Calculated properties

Compound; Symmetry; Case; Theory; Remark; Result; experimental value
MoTi2Se6; C2/m; -; PET-OMat-S (machine-learned potential); doubtful: it includes the strain energy of another functional's geometry; formation energy -0.86 eV/atom; -
cuprous chromite; C2/m; uniaxially strained by +0.8% along [001]; DFT (PBEsol); -; cell volume per atom 10.5 Å^3/atom; unstrained CuCrO2 (R-3m): volume = 10.91 Å³/atom (diffraction)